{"compound": "L12 TaRh3", "space_group": "Pm-3m", "system": "+1.2% uniaxial strain along [001]", "method": "r2SCAN+rVV10", "density of states within about 0.2 eV of the Fermi energy [states/eV per atom]": 0.486, "mean Fermi velocity ⟨vF⟩ [10⁵ m/s]": 5.563, "elastic strain energy [meV per atom]": 2.126, "uniaxial stress σ (positive in tension) [GPa]": 4.000}
{"compound": "trigonal AlMoSi", "space_group": "P3212, #153", "method": "DFT-PBEsol", "bulk resistivity at room temperature [uOhm cm]": 42.7}
{"compound": "monoclinic As2Cd2PSbSi2", "space_group": "C2, #5", "system": "-1% uniaxial strain along [010]", "method": "DFT-HSE06", "remark": "without LO-TO splitting", "highest-frequency Γ mode without LO–TO splitting [cm⁻¹]": 459}
{"compound": "trigonal As6Ga5In", "space_group": "P31m, #157", "system": "+1.5% uniaxial strain along [11-20]", "method": "DFT-r2SCAN", "wavenumber of the lowest-lying optical phonon at the Brillouin zone centre (negative if imaginary) [cm⁻¹]": 56.14}
{"compound": "rock-salt InSe", "space_group": "Fm-3m", "observed": "InSe (phase not stated): formation enthalpy = -118 kJ/mol (298.15 K)", "method": "DFT-r2SCAN", "enthalpy of formation [eV/atom]": -0.54}
{"compound": "monoclinic lithium platinate (Li2PtO3)", "space_group": "C2/m, #12", "system": "at 10 GPa", "observed": "Li2PtO3 (C2/m) at ambient pressure: band gap = 2.3 eV (UV-visible reflectance)", "method": "DFT-HSE06", "calculated Eg^dir [eV]": 3.951}
{"compound": "AuZrPO5", "space_group": "C2/c", "method": "DFT-r2SCAN", "D_calc [g/cc]": 5.965, "avg. NN distance rNN [Å]": 1.731, "unit-cell edge length a [Å]": 7.537, "unit-cell parameter b [Å]": 8.461, "length of lattice vector c [Å]": 7.823, "β (conventional cell) [degrees]": 117.0}
{"compound": "brownmillerite barium indium oxide", "system": "-1% biaxial strain in the (001) plane", "method": "DFT-r2SCAN", "static relative permittivity": 13.9}
{"compound": "tetragonal CdGeS4Zn", "space_group": "I-4, #82", "method": "DFT-PBEsol", "bulk modulus B0 [GPa]": 41}
{"compound": "orthorhombic Au2CdS4Si", "space_group": "Pmn21, #31", "method": "DD-PBE0+SOC", "calculated band gap Eg [eV]": 2.34}
{"compound": "orthorhombic Al5In", "space_group": "Pmmm, #47", "system": "on the lattice of AgAl5", "method": "DFT-HSE06", "density of states within about 0.2 eV of the Fermi energy [states/eV per atom]": 0.368}
{"compound": "hexagonal NScZr", "space_group": "P-6m2, #187", "system": "-0.75% biaxial strain in the (11-20) plane", "method": "PET-MAD-S 1.6 (machine-learned potential)", "V/N [A^3/atom]": 15.6}
{"compound": "tetragonal As2BaCoRu", "space_group": "I-4m2, #119", "method": "r2SCAN+SOC", "V/N [A^3/atom]": 20.5}
{"compound": "rhombohedral AlCaZn2", "space_group": "R-3m, #166", "system": "on the lattice of CaCu2Al", "method": "rev-vdW-DF2", "density of states within about 0.2 eV of the Fermi energy [states/eV per atom]": 0.442, "mean Fermi velocity ⟨vF⟩ [10⁵ m/s]": 6.923}
{"compound": "hexagonal B2Nb4SnTe", "space_group": "P-6m2, #187", "system": "-2.4% uniaxial strain along [11-20]", "method": "MACE-MPA-0 (machine-learned potential)", "remark": "without LO-TO splitting", "highest-frequency Γ mode without LO–TO splitting [cm⁻¹]": 480}
{"compound": "cubic OSc3Ta", "space_group": "Pm-3m, #221", "method": "DFT-HSE06", "density of states within about 0.4 eV of the Fermi energy [states/eV per atom]": 0.947, "highest Γ-point phonon frequency of the simulation cell [cm⁻¹]": 399.8}
{"compound": "tetragonal Sn2TiZr5", "space_group": "I4/mmm, #139", "method": "DFT-PBEsol", "bulk modulus B0 [GPa]": 110}
{"compound": "orthorhombic Au2GePdSr", "space_group": "Imm2, #44", "method": "DFT-PBEsol", "V/N [A^3/atom]": 20.4}
{"compound": "trigonal Fe2Zn3", "space_group": "P-3m1, #164", "method": "optB88-vdW", "density of states within about 0.2 eV of the Fermi energy [states/eV per atom]": 0.744, "degree of spin polarisation around EF [%]": -41.98, "largest single-site spin moment (m_max) [Bohr magnetons]": 2.086}
{"compound": "tetragonal CMgTiZr2", "space_group": "P4/mmm, #123", "system": "on the lattice of MgScZr2C", "method": "DFT-r2SCAN", "basal-plane ρe-ph at room temperature [uOhm cm]": 41.79, "e-ph resistivity at room temperature (I ∥ c) [uOhm cm]": 38.77, "λe-ph": 0.340, "electron mean free path λ (300 K) [nm]": 4.271}
{"compound": "orthorhombic Al4AuPd2", "space_group": "Cmmm, #65", "method": "rev-vdW-DF2", "V/N [A^3/atom]": 16.1}
{"compound": "tetragonal Al2GeN4Zn", "space_group": "I-42m, #121", "method": "DFT-PBEsol", "remark": "without LO-TO splitting", "highest-frequency Γ mode without LO–TO splitting [cm⁻¹]": 725}
{"compound": "tolovkite (IrSSb)", "space_group": "P213, #198", "method": "DFT-PBEsol", "wavenumber of the lowest-lying optical phonon at the Brillouin zone centre (negative if imaginary) [cm⁻¹]": 105.6, "average high-frequency dielectric constant": 16.71, "long-wavelength refractive index n∞ averaged over polarisation directions": 4.088, "extraordinary minus ordinary refractive index": 0.000}
{"compound": "orthorhombic Al6CoIr2Ti3", "space_group": "Cmmm, #65", "system": "at 10 GPa", "method": "DFT-r2SCAN", "V/N [A^3/atom]": 13.7}